DFT results

Crystal, Symmetry, System, experiment, Theory, Remark, Result
Sb2GaAs3, "Imm2, #44", in the In2GaAs3 lattice, -, GGA-PBEsol, -, mean nearest-neighbour (NN) spacing 2.531 Å; average nearest-neighbor distance at the 4-coordinate Sb site 2.749 Å
ordered Ge1.5Si1.5N4, "C2, #5", -1.5% isotropic strain within the (001) plane, -, GGA-PBEsol, -, a-axis length 9.225 Å; b lattice parameter 6.538 Å; unit-cell parameter c 6.554 Å; crystal density 4.816 g/cm3; mean nearest-neighbour (NN) spacing 1.752 Å; minimum first-shell coordination distance d_min of Si 1.723 Å
Sc2AlP3, "P-6m2, #187", at 2.5 GPa, -, DFT-LDA, -, cell volume per atom 17.0 Å³/atom
Fe4Ni, "Fmmm, #69", -, -, PET-OMat-S (machine-learned potential), -, "Voigt–Reuss–Hill shear modulus 58.87 GPa; Hill-averaged Young's modulus 156.2 GPa; Hill-averaged Poisson ratio 0.327; speed of sound (longitudinal, polycrystalline) 5.284 km/s; transverse sound velocity vt of the polycrystalline aggregate 2.679 km/s; Debye characteristic temperature from elastic data 397.0 K"
PrFe4Bi12, "Immm, #71", -, -, GGA-PBE, -, heat of formation 0.07 eV/atom
B1 scandium nitride, -, -2% isotropic strain within the (001) plane, "ScN (Fm-3m): highest zone-centre phonon 340.7 cm⁻¹ (film, spectroscopic ellipsometry)", GGA-PBE, without LO-TO splitting, maximum zone-center phonon frequency (no LO-TO splitting) 342 1/cm
BaNi2GeSn, "I4mm, #107", -, -, AM05, doubtful: it includes the strain energy of another functional's geometry, heat of formation -0.40 eV/atom
cadmium hexafluorozirconate, "R-3m, #166", -, -, SevenNet-l3i5 (machine-learned potential), without LO-TO splitting, maximum zone-center phonon frequency (no LO-TO splitting) 594 1/cm
cubic perovskite cesium strontium fluoride, -, -, -, RPBE+D3, -, electron effective mass 0.47 m0
rock-salt LaSe, Fm-3m, -, "formation enthalpy -398.5 kJ/mol (298.15 K, derived from measured atomisation enthalpy, Knudsen effusion mass spectrometry)", r²SCAN, -, heat of formation -2.27 eV/atom
MgAl2, I4/mmm, at 4 GPa, -, GGA-PBEsol, -, cell volume per atom 17.0 Å³/atom
NbMoN2, P-3m1, -3% uniaxial strain along [0001], -, r²SCAN, -, a-axis length 2.914 Å; unit-cell parameter c 5.580 Å; crystal density 8.776 g/cm3; mean nearest-neighbour (NN) spacing 2.179 Å; minimum first-shell coordination distance d_min of Nb 2.200 Å; maximum first-shell Nb–neighbour separation r_max 2.200 Å
molybdenum, "P6_3/mmc, #194", -, -, WC, doubtful: it includes the strain energy of another functional's geometry, energy relative to the body-centred cubic (bcc) structure 446.9 meV/atom
Cs3MnF6, "P-1, #2", -, -, PBE+U, -, cell volume per atom 22.0 Å³/atom
strontium subnitride, "R-3m, #166", +0.5% [0001] uniaxial strain, -, PET-OMAD-S (machine-learned potential), -, cell volume per atom 30.7 Å³/atom
Sn2GeSi, P-4m2, +0.5% uniaxial strain along [110], -, GGA-PBEsol, -, strain energy Es 0.107 meV/atom; stress along the uniaxial loading direction (positive for tension) 0.322 GPa
SnGeSi2Se8, "Pmmm, #47", -, -, GGA-PBEsol, -, crystal density 5.256 g/cm3; mean nearest-neighbour (NN) spacing 2.491 Å; a-axis length 3.748 Å; b lattice parameter 8.537 Å; unit-cell parameter c 8.682 Å; mean distance between the Se site and its first-shell neighbors 2.598 Å
PtPb, "P6_3/mmc, #194", -, -, GGA-PBEsol, doubtful, mean magnitude of the group velocity on the Fermi surface 8.182 10⁵ m/s
TaNbCN, "Pm, #6", -, -, GGA-PBEsol, -, a-axis length 5.150 Å; b lattice parameter 2.852 Å; unit-cell parameter c 5.966 Å; crystal density 11.36 g/cm3; mean nearest-neighbour (NN) spacing 2.222 Å; β (conventional cell) 90.01 °
CdHg5Te6, Pm, -, -, PET-OMat-S (machine-learned potential), -, lowest zone-center optical phonon frequency (negative if imaginary) 24.38 1/cm
Heusler TiFe2Sn, "Fm-3m, #225", -, volume 13.96 Å³/atom (diffraction), PET-OMat-S+D3(BJ) (machine-learned potential), -, cell volume per atom 13.3 Å³/atom
Ta2VCN2, "Amm2, #38", -, -, PET-MAD-S 1.6 (machine-learned potential), without LO-TO splitting, maximum zone-center phonon frequency (no LO-TO splitting) 749 1/cm
Zn3Se2Te, Imm2, -, -, GGA-PBE, -, heat of formation -0.62 eV/atom
FeNi5O6, "C2/m, #12", -1% isotropic strain within the (001) plane, -, GGA-PBE, not the ground state; doubtful, magnetic moment 1.15 Bohr magnetons per atom
L12 HfIr3, -, -, volume 15.13 Å³/atom (diffraction), optB88-vdW, -, cell volume per atom 15.7 Å³/atom
PtAg2Cu3, "P4mm, #99", -, -, EAM (force field), doubtful: it relaxed to a cell whose proportions differ from the given one's by over 8%, cell volume per atom 14.1 Å³/atom
YSc2AlN4, I-4m2, "+1.5% uniaxial strain along [100], other dimensions held", -, SevenNet-0+D3(BJ) (machine-learned potential), -, strain energy Es 2.600 meV/atom; stress along the uniaxial loading direction (positive for tension) 4.675 GPa
B2 ScAl, "Pm-3m, #221", -, "a = 3.45 Å (CsCl type, 298 K)", GGA-PBEsol, -, a-axis length 3.344 Å; crystal density 3.194 g/cm3; mean nearest-neighbour (NN) spacing 2.896 Å
scheelite SrWO4, I41/a, -1.5% biaxial strain in the (001) plane, -, PET-OMAD-S (machine-learned potential), -, strain energy Es 3.026 meV/atom; mean biaxial stress (tension positive) -2.310 GPa
lanthanum yttrium oxide, "P3m1, #156", in the LaScO3 lattice, -, HSE03, -, computed bandgap energy 5.50 eV
CdZnO2, P3m1, -, -, r²SCAN, -, cell volume per atom 13.9 Å³/atom
ordered Si0.5Sn0.5, "Cm, #8", +1.5% isotropic strain within the (001) plane, -, GGA-PBEsol, "doubtful: the average over energy may be far from the value at the Fermi level itself, and can even change the other way", mean density of states in a window of roughly ±0.2 eV centred on EF 0.077 states/eV per atom